Bi₂O₂S (bismuth oxysulfide) (Pnnm)
functional: DD-r2SCANH with spin-orbit coupling
calculated energy gap: 1.39 eV

vacancy-ordered double perovskite cesium hexabromoplatinate
functional: DD-r2SCANH with spin-orbit coupling
calculated energy gap: 3.13 eV
observed: optical gap 1.88 eV (powder)

B₂Be₂O₅ (C2/c)
functional: DFT-PBE
calculated energy gap: 5.55 eV

AgCs₃O₂ (C2/c)
functional: hybrid DFT (HSE06)
calculated energy gap: 2.60 eV

Be₂H₇La (P1)
functional: DFT (r2SCAN)
calculated energy gap: 3.29 eV

I₅Te₈Y₇ (Cm)
functional: hybrid DFT (HSE06)
calculated energy gap: 1.39 eV

InS₂Y (R-3m)
functional: hybrid DFT (HSE06)
calculated energy gap: 1.51 eV

Ag₂BaS₄Si (I-42m)
functional: hybrid DFT (HSE06)
calculated energy gap: 2.02 eV
observed: band gap 2.32 eV (powder, diffuse reflectance)

CuFe3O5 (C2/m)
functional: r2SCAN+rVV10
calculated energy gap: 0.36 eV

SrGe2S5 (Cm)
functional: DFT (r2SCAN)
calculated energy gap: 2.63 eV

RbAuCl3 (P21/c)
functional: hybrid DFT (HSE06)
calculated energy gap: 1.27 eV

CuTe2Cl (P21/c)
functional: DD-r2SCANH with spin-orbit coupling
calculated energy gap: 1.20 eV
observed: optical gap 1.2 eV (single crystal, 298 K, spectral reflectance)

AgCs₂I₆Rh (Fm-3m)
functional: hybrid DFT (HSE06)
calculated energy gap: 0.64 eV

As₂OSr₄ (I4/mmm)
functional: DFT-PBE
calculated energy gap: 1.21 eV

Cu₃LiS₄Si (P-43m)
functional: DFT (r2SCAN)
calculated energy gap: 1.30 eV

ClHf₃N₃Se (R-3m)
functional: r2SCAN+rVV10
calculated energy gap: 1.29 eV

K2Ag3Au3Se4 (P-3m1)
functional: hybrid DFT (HSE06)
calculated energy gap: 2.25 eV

wurtzite-stannite Ag₂GeS₄Zn
functional: hybrid DFT (HSE06)
calculated energy gap: 1.90 eV
observed: Ag2GeS4Zn (phase not stated): band gap 2.5 eV (powder)

Cs2Ba2V3F12 (R-3m)
functional: r2SCAN+U
calculated energy gap: 3.04 eV

ZnV2O6 (C2)
functional: hybrid DFT (HSE06)
calculated energy gap: 4.65 eV
observed: ZnV2O6 (C2/m): band gap 2.09 eV (powder, diffuse reflectance)

Bi2Te3-type In2Te3 (R-3m)
functional: hybrid DFT (HSE06)
calculated energy gap: 0.00 eV
observed: In2Te3 (F-43m): band gap 1.04 eV (298 K, indirect)

NiUF6 (R-3)
functional: r2SCAN+rVV10
calculated energy gap: 1.19 eV

AuSeTl (Cmcm)
functional: hybrid DFT (HSE06)
calculated energy gap: 0.94 eV

FeO₃Sc (Pm-3m)
functional: r2SCAN+U
calculated energy gap: 0.42 eV